Calculated properties

[DFT-HSE06] ordered Ba0.75Sr0.25MoO4 (001) in P1, Ba-terminated, with O and O beneath, from the bulk band edges: electron affinity = 1.06 eV
[DFT-HSE06] Ga2TeSe4 (101) in I4/m, Se-terminated, with Ga beneath, from the bulk band edges: electron affinity = 3.86 eV
[DFT-r2SCAN] SrMgO2 (101) in Pnma, Mg-terminated, with O beneath, from the bulk band edges: electron affinity = -0.05 eV
[DFT-r2SCAN] Ca2HfS4 (201) in Cmmm, S-terminated, with Ca2HfS2 beneath, from the bulk band edges: electron affinity = 3.39 eV
[DFT-r2SCAN] iron mononitride (FeN) in F-43m, (331) surface plane, terminated by a half layer of Fe, with a half layer of N and Fe beneath, from the bulk band edges: electron affinity = 4.08 eV
[DFT-HSE06] rhabdophane-type lanthanum orthophosphate (21-30), terminated by O (out of La2P2O2), with LaPO3 (out of LaPO6), O, LaPO2 (out of La2P2O2), O, LaPO5 (out of LaPO6) and O beneath, from the bulk band edges: electron affinity = 1.37 eV
[DFT-HSE06] alpha-germanium monoselenide (001) in Pnma, Ge-terminated, with Se beneath, from the bulk band edges: electron affinity = 3.49 eV [expt.: GeSe (Pnma): electron affinity = 4.27 eV (ionisation energy less the band gap)]
[DFT-HSE06] LuNb6Cl18 (10-11) in R-3, Cl-terminated, with 2 Cl beneath, from the bulk band edges: electron affinity = 4.99 eV
[DFT-HSE06] Ca3Cu2Zn2As4 in P-3m1, (10-11) surface, ending in Ca (out of CaAs) over Cu, As (out of CaAs) and As, from the bulk band edges: electron affinity = 1.70 eV
[r2SCAN+U] FeAlO(PO4) in P21/c, (010) surface plane, O-terminated, with AlO2 beneath, from the bulk band edges: electron affinity = 3.62 eV
[DFT-HSE06] layered perovskite dipotassium manganese tetrafluoride (110), terminated by a half layer of F, with K2MnF2 beneath, from the bulk band edges: electron affinity = 1.16 eV
[DFT-HSE06] hexagonal gallium(III) phosphide (11-20), GaP-terminated, with GaP beneath, from the bulk band edges: electron affinity = 3.40 eV [expt.: GaP (zincblende, F-43m): electron affinity = 3.8 eV (298 K)]
[DFT-HSE06] BaCuV2O7 (101) in Pnma, terminated by 2 O, with Cu, V, 2 O and 2 O beneath, from the bulk band edges: electron affinity = 5.24 eV
[DFT-HSE06] tetracalcium phosphate (Ca4O(PO4)2), (100) surface plane, Ca-terminated, with CaO, 2 O and O beneath, from the bulk band edges: electron affinity = -0.40 eV
[DFT-HSE06] Hg5O4Cl2 in Ibam, (130) surface, ending in Cl (out of Hg2Cl) over Cl, HgO2, 2 O, Hg, 2 Hg (out of Hg2Cl) and 2 Hg, from the bulk band edges: electron affinity = 5.96 eV
[DFT-HSE06] Sr2CuAgAs2 (0001) in P-6m2, terminated by a half layer of Sr, with AgAs beneath, from the bulk band edges (remark: The ionisation energy lies outside the usual range, so it may be wrong): electron affinity = 0.80 eV
[DFT-r2SCAN] indium titanate (In2TiO5) in Pnma, (100) surface plane, O-terminated, with In, O, O and InTi beneath, from the bulk band edges: electron affinity = 4.53 eV
[DFT-HSE06] BiInS3 (001) in Pnma, S-terminated, with Bi beneath, from the bulk band edges: electron affinity = 4.28 eV
[DFT-r2SCAN] delafossite copper indium oxide (01-12), O-terminated, with CuIn beneath, from the bulk band edges: electron affinity = 4.23 eV
[DFT-HSE06] barium metavanadate (BaV2O6) in C2/m, (010) surface plane, BaV2O6-terminated, with BaV2O6 beneath, from the bulk band edges: electron affinity = 3.24 eV
[DFT-r2SCAN] AgZnScF6 (10-10) in P-31c, terminated by Zn (out of ZnSc), with a half layer of F, a half layer of F, Sc (out of ZnSc) and Ag2F4 beneath, from the bulk band edges: electron affinity = 2.30 eV
[DFT-HSE06] lithium bisulfate (LiHSO4) in P21/c, (011) surface plane, HO-terminated, with O beneath, from the bulk band edges: electron affinity = 0.86 eV
[DFT-r2SCAN] Ti2Pt2AlSb in I-42d, (101) surface, ending in TiSb over Pt, from the bulk band edges: electron affinity = 3.61 eV
[DFT-r2SCAN] Co4SnS8 (100) in F-43m, terminated by 2 S, with 2 Co beneath, from the bulk band edges: electron affinity = 5.12 eV
[DFT-r2SCAN] Fe(IO3)3 in P63, (11-20) surface, ending in half a plane of Fe over O, from the bulk band edges: electron affinity = 5.54 eV
[DFT-HSE06] NbO2 in I41/a, (101) surface, ending in 2 O over 2 O and Nb, from the bulk band edges: electron affinity = 3.69 eV
[DFT-HSE06] ordered Sr0.5Ca0.5Se0.5S0.5 (10-17) in R3m, terminated by a half layer of Se, with Sr beneath, from the bulk band edges: electron affinity = 2.55 eV
[r2SCAN+rVV10] ordered Cd0.5Zn0.5Se (10-10) in P3m1, ZnSe-terminated, with CdSe beneath, from the bulk band edges: electron affinity = 4.77 eV
[DFT-HSE06] half-Heusler TiPtSn (111), Sn-terminated, with Pt beneath, from the bulk band edges: electron affinity = 3.25 eV
[r2SCAN+U] Na2TiCl4 (011) in Pbam, NaCl-terminated, with Cl beneath, from the bulk band edges: electron affinity = 2.11 eV
[DFT-HSE06] LaV3O9 (111) in P21/m, terminated by a half layer of O, with a half layer of O, a half layer of O and O beneath, from the bulk band edges: electron affinity = 4.90 eV
[DFT-HSE06] Cs3CoBr5 (100) in I4/mcm, Cs-terminated, with 2 Br beneath, from the bulk band edges: electron affinity = 2.31 eV